DFT results

InAlO3 (space group R32) was studied in GW (G₀W₀@PBE), where its theoretical energy band gap equals 4.3 eV.
Within GW (G₀W₀@PBE), CdI2-type hafnium disulfide (+3% (0001) biaxial strain) is found to have a theoretical minimum direct band gap of 2.852 eV.
CuCrS2 (space group R3m) (+3% biaxial strain in the (0001) plane) was studied in PBEsol+U, where its maximum local spin moment equals 3.193 μB. In experiments on unstrained CuCrS2 (R3m), the ordered moment is 2.37 μB (for Cr, by neutron diffraction).
Within PBE+D3, PbSnNCl (space group R3m) is found to have a DOS near EF (about ±0.2 eV) of 0.198 states/eV per atom.
Within DFT (PBE), ScInN2 (space group P4/mmm) is found to have a bulk elastic modulus of 177 GPa.
ZrWTe8 (space group P422) (+3.6% (001) biaxial strain) was studied in DFT (PBEsol), where its lattice parameter along the a axis equals 6.695 Å, its c-axis lattice parameter equals 6.762 Å, its volumetric mass density equals 7.101 g/cm3, its ⟨dNN⟩ equals 2.847 Å, its shortest W–neighbor distance in the first coordination shell equals 2.836 Å and its longest center-to-vertex distance in the W coordination polyhedron equals 2.836 Å.
Within rev-vdW-DF2, AuYO2 (space group P4mm) (lattice fixed to that of AuInO2) is found to have a ⟨dNN⟩ of 2.268 Å and an average Y-site bond length (4 nearest neighbors) of 2.230 Å.
Within DFT (PBE), InAl3As4 (space group P-43m) (+2.25% axial strain along [001] at fixed cross-section) is found to have a theoretical minimum direct band gap of 0.958 eV.
Co4InBi (space group P-6m2) was studied in SCAN, where its DOS near EF (about ±0.2 eV) equals 1.182 states/eV per atom, its spin polarisation of the electronic states near the Fermi level equals -76.66 % and its maximum local spin moment equals 1.787 μB.
TiVCo2Si2 (space group P21/m) (-1% biaxial strain in the (001) plane) was studied in DFT-LDA, where its lattice parameter along the a axis equals 5.864 Å, its b lattice parameter equals 3.547 Å, its c-axis lattice parameter equals 6.780 Å, its volumetric mass density equals 6.427 g/cm3, its ⟨dNN⟩ equals 2.314 Å and its shortest Co–neighbor distance in the first coordination shell equals 2.217 Å.
ZrAu2 (space group I4/mmm) was studied in DFT (PBE), where its V/N equals 19 Å³/atom.
A sheet of CdPbO2 (-2% biaxial strain in its plane) was studied in rev-vdW-DF2 (remark: doubtful), where its electron affinity equals 2.9 eV.
Within DFT (PBE), FeCoPtNi (space group Pmmm) (-2% [010] uniaxial strain) is found to have a DOS near EF (about ±0.2 eV) of 0.672 states/eV per atom, a spin polarisation of the electronic states near the Fermi level of -38.80 % and a maximum local spin moment of 2.877 μB.
Cd6S4SeTe (space group P3m1) was studied in DFT (PBEsol), where its volumetric mass density equals 5.203 g/cm3, its ⟨dNN⟩ equals 2.558 Å, its lattice parameter along the a axis equals 4.227 Å, its c-axis lattice parameter equals 20.82 Å and its average Cd-site bond length (4 nearest neighbors) equals 2.597 Å.
Within RPBE, LaBiFe2O6 (space group R32) (at 2.5 GPa) is found to have a theoretical energy band gap of 0.0 eV. Measurements on LaBiFe2O6 (orthorhombic perovskite, Pnma) at ambient pressure find a band gap of 2.17 eV (ceramic, UV-Vis-NIR diffuse reflectance).
Pb2ZrHfO6 (space group R3m) (+0.8% uniaxial strain along [0001]) was studied in GLLB-SC, where its hole effective mass (harmonic mean over directions) equals 0.997 m₀.